First-principles data

[rVV10] TiVS₂Se₂ [P3̄m1, No. 164]: net spin moment = 0.13 Bohr magnetons per atom
[PBEsol] ZrAgAl [I4mm]: lowest Γ-point phonon frequency excluding acoustic modes (imaginary reported as negative) = 120.8 cm⁻¹, phonon-limited basal-plane resistivity at 300 K = 14.68 μΩ·cm, phonon-limited electrical resistivity ρ_c at 300 K = 18.62 μΩ·cm, total EPC strength λ = 0.228, electron mean free path λ (300 K) = 11.17 nm
[r2SCAN] SiGe7 [P-4m2] (remark: without LO-TO splitting): highest-frequency Γ mode without LO–TO splitting = 399 cm⁻¹
[HSE06] MgCd3S3Se [P3m1]: mean atomic volume = 25.7 Å³ per atom
[MACE-MPA-0 (machine-learned potential)] Sr₂CaTe₃ [P3̄m1, No. 164]: E_f = -1.74 eV atom⁻¹
[PBEsol] ZnInGaS₄ [I4̄, No. 82]: lowest Γ-point phonon frequency excluding acoustic modes (imaginary reported as negative) = 88.16 cm⁻¹, mean high-frequency relative permittivity = 6.387, orientationally averaged refractive index in the long-wavelength limit = 2.527, birefringence n_∥ − n_⊥ relative to the optic axis = -0.028
[PBEsol+DMFT] HfNb₂Te₆ [P3̄1m, No. 162]: largest long-lived d-shell local moment in the paramagnetic state = 0.254 μ_B, largest instantaneous d-shell moment m_inst = 1.785 μ_B, quasiparticle mass enhancement = 1.157
[r2SCAN] Sr₂AuAg [P4/mmm, No. 123]: ρ_0λ within the basal plane = 11.91 10⁻¹⁶ Ω m², ρλ along the c-axis = 12.29 10⁻¹⁶ Ω m²
[PBEsol] gallium(II) sulfide (GaS) [Pnnm, No. 58], -1% strain applied along the [100] axis: mean atomic volume = 21.8 Å³ per atom [expt.: unstrained GaS (P63/mmc): volume 21.57 Å³/atom (diffraction)]
[HSE06] Zn₇Se₂Te₅ [R3m, No. 160]: theoretical lowest direct bandgap = 1.495 eV, directional harmonic mean hole mass ⟨1/m_h*⟩⁻¹ = 0.296 m0
[PBEsol] In2Ga2Se3S [Pm] (remark: doubtful: the gap is so narrow that the bands may be inverted): directional harmonic mean hole mass ⟨1/m_h*⟩⁻¹ = 0.461 m0
[HSE06] alpha-cristobalite SiO2 [P41212], +1% biaxial strain in the (110) plane: theoretical E_g = 7.35 eV [expt.: unstrained SiO2 (quartz, P3121): band gap 9.0 eV (approximate)]